Calculated properties

MACE-MPA-0 (machine-learned potential) gives ordered Hf0.25Zr0.75O2 (P-4m2) a volume per atom of 11.6 A^3/atom. DFT-PBE gives LaMnSi2 (Cmcm) (+1.2% biaxial strain in the (100) plane) a volume per atom of 18.8 A^3/atom. In experiments on unstrained LaMnSi2 (Cmcm), the volume is 18.86 Å³/atom (293 K, diffraction). vdW-DF predicts that Hg2Zn2Se3Te (Pm) has a volume per atom of 30.7 A^3/atom. SevenNet-l3i5 (machine-learned potential) predicts that CoNi3Ge8 (P4/mmm) has a volume per atom of 15.2 A^3/atom. PBE+D3 gives AsF5 (I4/m) (-0.8% biaxial strain in the (001) plane) (remark: doubtful: it relaxed to a cell whose proportions differ from the given one's by over 8%) a volume per atom of 12.2 A^3/atom. Experimentally, unstrained AsF5 (P63/mmc) has a volume of 15.42 Å³/atom (diffraction). MACE-MPA-0 (machine-learned potential) gives Cr2MoCN2 (Amm2) (at 4 GPa) a volume per atom of 8.7 A^3/atom. PBE+D3(BJ) gives 2H-TaS2 (P63/mmc) a volume per atom of 18.5 A^3/atom. Experiment gives it a volume of 19.18 Å³/atom (diffraction). PET-OMAD-S (machine-learned potential) predicts that LiHgB2 (P-6m2) (at 6 GPa) has a volume per atom of 11.7 A^3/atom. DFT (r2SCAN) predicts that rhombohedral CuScO2 has a volume per atom of 12.7 A^3/atom. As measured, it has a volume of 12.75 Å³/atom (diffraction). rev-vdW-DF2 gives SnBr4 (P-43m) a volume per atom of 36.5 A^3/atom. Experimentally, SnBr4 (P21/c) has a volume of 38.96 Å³/atom (diffraction). PET-OMat-S (machine-learned potential) gives Ba2HgCuO4 (P4/mmm) a volume per atom of 19.0 A^3/atom. DFT-PBE predicts that ordered In0.5Al0.5Sb (P-4m2) has a volume per atom of 33.1 A^3/atom. rev-vdW-DF2 predicts that CrVAs2Cl2 (P-6m2) (+1% uniaxial strain along [11-20]) has a volume per atom of 18.0 A^3/atom. DFT-PBEsol gives hexagonal close-packed Tl a volume per atom of 28.7 A^3/atom. As measured, it has a volume of 28.04 Å³/atom (5 K, diffraction). DFT (LDA) gives NbTe2 (P6_3/mmc) a volume per atom of 24.3 A^3/atom. Measurements on NbTe2 (C2/m) find a volume of 26.20 Å³/atom (diffraction). LAK predicts that W2TeO9 (P4/mmm) has a volume per atom of 13.7 A^3/atom. DFT-PBEsol predicts that ordered In0.5Al0.5N (P3m1) has a volume per atom of 12.9 A^3/atom. revPBE gives Ag2HgSi (F-43m) a volume per atom of 19.5 A^3/atom. DFT-PBEsol gives FePt2Ni3 (P4/mmm) (+2% biaxial strain in the (001) plane) a volume per atom of 12.4 A^3/atom. PET-OMat-S (machine-learned potential) predicts that Na5LiS6 (Amm2) (-1.5% biaxial strain in the (001) plane) has a volume per atom of 21.5 A^3/atom. DFT-PBE predicts that ordered Ga0.75Al0.25N (Pm) (-2% biaxial strain in the (001) plane) has a volume per atom of 11.2 A^3/atom. DFT-PBE predicts that Co4HfZrSi4 (Cmmm) (at 5 GPa) has a volume per atom of 13.2 A^3/atom. rigid-ion Morse (force field) predicts that geikielite (MgTiO3) (R-3) (at 2.5 GPa) has a volume per atom of 10.4 A^3/atom. Experimentally, MgTiO3 (R-3) at ambient pressure has a volume of 10.25 Å³/atom (diffraction). PBE+D3(BJ) gives ordered WS0.5Se1.5 (P3m1) (+0.75% biaxial strain in the (0001) plane) a volume per atom of 19.5 A^3/atom.